First-principles data

At the DFT (PBEsol) level, SrPbF6 (space group Fm-3m) (remark: without LO-TO splitting) shows a top zone-centre optical mode of 549 1/cm.

At the HSE06+D3 level, CuAuC8N6 (space group Cm) (remark: doubtful: the cell and its end members may not have kept one structure) shows an excess enthalpy over a mechanical mixture of Ima2 CuC4N3 and Ima2 AuC4N3 of 25.64 meV per atom.

At the DFT (r2SCAN) level, zinc-blende BP (space group F-43m) (ε_biax = -3.6% in the (111) plane, all other strains zero) shows a calculated VBM–CBM gap of 1.10 eV. Experimentally, unstrained BP (adamantine, F-43m) has a band gap of 2.0 eV (300 K).

At the DFT (r2SCAN) level, GaAl2N3 (space group I-4m2) (under uniaxial strain of +2.4% in the [100] direction) shows a calculated minimum vertical band gap of 3.638 eV. In experiments on GaAl2N3 (alloy, P63mc), the band gap is 4.87 eV (film, optical transmittance and reflectance).